Computed values

rhombohedral thallium arsenic selenide (R3m, #160) / HSE06+D3 / E$_f$: -0.33 eV atom⁻¹
spinel CdCr2S4 (Fd-3m) / HSE06 (remark: of the electrons alone, at long wavelengths) / refractive index n: 2.70 / Δn: 0.000; vs measured: refractive index 2.97 (polycrystal, at 1500 nm, hot-pressed)
orthorhombic vanadium(III) oxychloride (Pmmn, #59) / r2SCAN / lattice parameter along the a axis: 3.311 Å / cell parameter along the b axis: 3.765 Å / length of lattice vector c: 8.284 Å; vs measured: a = 3.3, b = 3.78, c = 7.91 Å (diffraction, on the paper's own axes)
K3SbS4 (Cmc21) / r²SCAN0 (remark: the highest of several in any direction) / zone-centre longitudinal optic mode frequency: 408 1/cm
cubic barium stannate (Pm$\bar{3}$m, #221), on the r2SCAN structure / G₀W₀@r²SCAN / calculated VBM–CBM gap: 3.04 eV; vs measured: band gap 3.0 eV
cementite (Fe3C) (Pnma) / PBEsol / lattice parameter along the a axis: 4.938 Å / cell parameter along the b axis: 6.680 Å / length of lattice vector c: 4.372 Å; vs measured: a = 5.092, b = 6.751, c = 4.514 Å (polycrystal, X-ray diffraction, on the paper's own axes)
rhombohedral bismuth triiodide, on the r2SCAN+rVV10 structure / HSE06 with spin-orbit coupling / calculated VBM–CBM gap: 1.80 eV; vs measured: optical gap 1.81 eV (298 K, absorption edge, 200 um thick, optical transmission)
tetragonal CsAuI$_3$ perovskite, on the r2SCAN+rVV10 structure / PBEsol-1/2 / calculated VBM–CBM gap: 0.52 eV; vs measured: optical gap 1.31 eV (distorted perovskite, optical reflectivity)
tolbachite (copper(II) chloride) / r²SCAN+D3 / lattice parameter along the a axis: 6.800 Å / cell parameter along the b axis: 3.288 Å / length of lattice vector c: 6.571 Å / β: 119.31 deg; vs measured: a = 6.904, b = 3.3, c = 6.824 Å (298 K, powder X-ray diffraction, on the paper's own axes)
orthorhombic neodymium scandate (Pnma, #62) / vdW-DF-cx / C$_{33}$: 283 GPa / C$_{44}$: 86.9 GPa / C$_{66}$: 104 GPa
hcp dysprosium / MS2 / bulk modulus: 42 GPa; vs measured: bulk modulus 40.3 GPa (isothermal, piston-cylinder compression)
Li2WO4 (R-3) / RPBE / E$_f$: -2.22 eV atom⁻¹; vs measured: formation enthalpy -1603 kJ/mol
OsO2 (P42/mnm) / BEEF-vdW, with its ensemble's spread / E$_f$: -0.86 eV atom⁻¹; vs measured: formation enthalpy -294.7 kJ/mol (298 K, Kubaschewski thermochemical tables)
orthorhombic Cs$_2$AgF$_4$ (Cmce, #64) / PBE+D3 (remark: in its own antiferromagnetic order) / magnetic moment per atom: 0.00 μB/atom; vs measured: saturation moment per atom 0.1143 μB (K2NiF4-type layered perovskite, powder, 5 K, field-magnetization scan)
cubic Cu$_3$CdTi$_4$O$_{12}$ (Im$\bar{3}$, #204) / PBE+D3 (remark: in its own antiferromagnetic order) / magnetic moment per atom: 0.00 μB/atom
orthorhombic yttrium orthoferrite (Pnma, #62), on the r2SCAN+U structure / r²SCAN+U with independent particles and HSE06's gap / high-frequency relative permittivity: 4.72